DFT results

With evGW@r2SCAN, we obtain for cubic TiRhAs (space group No. 216) (-1% uniaxial strain along [111]) a calculated E_g^dir of 1.902 eV.
With rSCAN, we obtain for orthorhombic Cd3STe2 (space group No. 44) a calculated E_g^dir of 0.929 eV.
With r2SCAN, we obtain for monoclinic ordered Cs0.5Rb2.5AuBr2 (space group No. 12) (-1% biaxial strain in the (001) plane) a calculated E_g^dir of 3.538 eV.
With HSE12s, we obtain for monoclinic barium bismuth oxide (space group No. 12) a calculated E_g^dir of 2.221 eV.
Calculations on trigonal Na2ThAs2 (space group No. 164) with DD-r2SCANH yield a calculated E_g^dir of 2.426 eV.
Calculations on BeS (space group Fm-3m) with r2SCAN yield a calculated E_g^dir of 4.599 eV.
Calculations on monoclinic ordered Sn0.25Ge0.75Se0.75Te0.25 (space group No. 6) (-2.4% biaxial strain in the (001) plane) with HSE06 yield a calculated E_g^dir of 0.773 eV.
Calculations on cubic tungstic oxide (WO3) (space group No. 221) (+2.4% biaxial strain in the (111) plane) with DD-PBE0 yield a calculated E_g^dir of 2.362 eV. Experimentally, unstrained WO3 (P21/c) has a smallest direct gap of 3.5 eV (direct optical gap, photoelectrochemical).
With HISS, we obtain for cubic ordered Al0.25In0.75N (space group No. 215) (on the lattice of ScIn3N4) a calculated E_g^dir of 1.934 eV.
Calculations on tetragonal AlAsS4 (space group No. 82) with HSE06 yield a calculated E_g^dir of 3.080 eV.
With HISS+SOC, we obtain for trigonal TiPtS3Se (space group No. 156) (-1.6% biaxial strain in the (0001) plane) a calculated E_g^dir of 1.207 eV.
With HSE06, we obtain for GeSiO4 (space group Cmmm) (+2% biaxial strain in the (001) plane, other dimensions held) a calculated E_g^dir of 4.776 eV.
With GW (G0W0 from r2SCAN), we obtain for monoclinic ordered Cs0.4Na0.6H (space group No. 12) a calculated E_g^dir of 5.174 eV.
Calculations on Al4BiAsSb2 (space group R3m) with SCAN0 yield a calculated E_g^dir of 1.529 eV.
Calculations on Ga2SeTe2 (space group Imm2) (+2% biaxial strain in the (001) plane) with HLE17 yield a calculated E_g^dir of 1.300 eV. Measurements on unstrained Ga2SeTe2 (defect zincblende, vacancies without long-range order, F-43m) find a band gap of 1.27 eV (optical transmission and reflectance).
Calculations on AlSb (space group F-43m) (at 3 GPa) with HSE06 yield a calculated E_g^dir of 2.690 eV. In experiments on AlSb (F-43m) at ambient pressure, the smallest direct gap is 2.27 eV (300 K).